| compound | space group | case | method | remark | result | expt. |
|---|---|---|---|---|---|---|
| CaSnSe2 | P4/mmm | (111) surface | r²SCAN+rVV10 | - | E_surf 0.56 J/m^2 | - |
| Hf₆N₅ | C2/m, monoclinic | - | r²SCAN+rVV10 | - | D_calc 13.76 g/cm3; ΔE vs. competing phases 38 meV atom⁻¹; cohesive energy (E_coh) 7.65 eV/atom; N(EF) 0.33 per eV per atom | - |
| orthorhombic SiAs₂ | Pbam, orthorhombic | - | r²SCAN+D4 | - | V/N 23.4 A^3/atom | SiAs2 (Pa-3): volume 18.21 Å³/atom (diffraction) |
| ThSiO₄ | I4₁/amd, tetragonal | - | r2SCAN | - | E_f -3.63 eV/atom | formation enthalpy -2144 kJ/mol (powder, 298 K, oxide melt solution calorimetry) |
| (101)-oriented ZrVO₄ surface | P2/c, monoclinic | against: CdTe | band alignment (HSE06, as a correction to r²SCAN+rVV10) | - | HSE06 conduction band offset relative to CdTe 0.96 eV; HSE06 VBO for holes coming from CdTe -0.17 eV; HSE06 limiting barrier height for carriers from CdTe -0.17 eV | - |
| Pr₄RuHg | F4̄3m, cubic | - | r²SCAN+rVV10 | 4f moments left out | magnetic moment 0.00 μB per atom | - |
| GaAl3O6 | R-3 | interstitial Li | r²SCAN, against HSE06's band edges | - | position of the defect's donor level below E_CBM 0.71 eV; distance of the deepest charge transition level from the closer band edge 0.71 eV | - |
| alpha-Zn₃V₂O₈ | - | - | a search for hops corrected in HSE06 (with a learned potential, which alone relaxed some or all structures) | - | 3D migration barrier of interstitial H (HSE06) 0.791 eV | - |
| Magnéli phase V₆O₁₁ | - | - | r²SCAN+U | - | D_calc 4.65 g/cm3; ΔE vs. competing phases 0 meV atom⁻¹ | - |
| orthorhombic BaPuO₃ | - | - | r2SCAN | - | theoretical minimum direct energy gap 0.78 eV | - |
| Nd₂SbO₂ | I4/mmm, tetragonal | - | r2SCAN | - | shear modulus of elasticity 34 GPa; elastic modulus 88 GPa | - |
| (150)-oriented BaZnOSe surface | Cmcm, orthorhombic | - | r2SCAN | - | E_surf 0.48 J/m^2 | - |
| (110)-oriented YMoN₃ surface | C2/c, monoclinic | - | band alignment in G0W0 (on r²SCAN's bands) | about 0.5 eV more on a face of like energy | G0W0 ionization potential of the most stable surface 6.51 eV; one-shot GW electron affinity at the most stable facet 3.39 eV | - |
| (110)-oriented TmPt₂Si surface | Pnma, orthorhombic | - | r2SCAN | - | work function φ 4.29 eV | - |
| MgCd₂Te₃ | I4̄m2, tetragonal | - | r²SCAN+rVV10 | - | E_f -0.69 eV/atom | - |
| La₆Co₁₃Bi | I4/mcm, tetragonal | - | r2SCAN | - | V/N 19.2 A^3/atom | - |
| ordered CrHf₀.₈₇₅Zr₀.₁₂₅F₆ | I4/mmm, tetragonal | - | r²SCAN+U | - | E_f -3.54 eV/atom | - |
| YZr₄N₄ | I4/m, tetragonal | - | r2SCAN | - | bulk modulus 199 GPa | - |
| Mg₄VO₅ | I4/m, tetragonal | - | r²SCAN+U | - | free energy of adsorption ΔG_ads of OH -0.84 eV; oxygen evolution overpotential η 1.97 V; ΔG_O* − ΔG_OH* -0.03 eV | - |
| InAlO₃ | P6₃/mmc, hexagonal | - | HSE06 with spin-orbit coupling where it matters, over all directions | - | average electron effective mass 0.30 m_e | - |
| Cs₂In₂Sb₃ | P2₁/c, monoclinic | Li in an interstitial position | r²SCAN+rVV10, against HSE06's band edges | - | position of the defect's donor level below E_CBM 0.44 eV; acceptor ionisation energy (EA − EV) 1.03 eV; distance of the deepest charge transition level from the closer band edge 0.44 eV | - |
| Y₄Ge₅Si₂ | C222₁, orthorhombic | - | r2SCAN | - | surface energy of the most stable facet and termination 0.74 J/m^2; WF of the most easily formed facet in its most stable termination 3.94 eV | - |
| Hf₁₅RuO₃₂ | P1, triclinic | - | r2SCAN | the magnetic order is undecided | magnetic moment 0.04 μB per atom | - |
| Ti₇Se | Fm3̄m, cubic | - | r2SCAN | - | shear modulus of elasticity 37 GPa; elastic modulus 101 GPa | - |
| BaAg2Te2 | Pnma | - | HSE06 | - | HSE06 hole complexity factor 1.1; hole mass mh along the lowest-mass direction with the HSE06 hybrid functional 0.22 m_e; largest principal hole effective mass (HSE06) 0.90 m_e; minimum same-k energy spacing between the topmost valence band and the next near the valence band maximum in HSE06 0.15 eV; assured p-type complexity factor at the HSE06 level 1.1; assured valence-band density of states effective mass at the HSE06 level 0.47 m_e | - |
| HoRhSb | Pnma, orthorhombic | - | r2SCAN | - | shear modulus of elasticity 44 GPa; elastic modulus 118 GPa | - |
| ThCr2Si2-type SrCo₂Si₂ | I4/mmm, tetragonal | - | PBEsol | - | magnetic moment 0.00 μB per atom | - |
| Ag₂HfBr₆ | R3̄, rhombohedral | - | r²SCAN+D4 | - | bulk modulus 16 GPa | - |
| ZrNbC₂ | R3̄m, rhombohedral | - | PBEsol | - | shear modulus of elasticity 199 GPa; elastic modulus 483 GPa | Zr0.5Nb0.5C (alloy, Fm-3m): Young's modulus 451 GPa (before irradiation) |
| (100)-oriented La₂OS₂ surface | P2₁/c, monoclinic | - | r2SCAN | - | E_surf 0.80 J/m^2 | - |
| ordered Sc₀.₂₅In₀.₇₅N | Cm, monoclinic | - | r2SCAN | - | D_calc 6.05 g/cm3; ΔE vs. competing phases 80 meV atom⁻¹; cohesive energy (E_coh) 4.34 eV/atom | - |
| Sr15InGe16O48 | Fmm2 | - | r²SCANh | - | magnetic moment 0.00 μB per atom | - |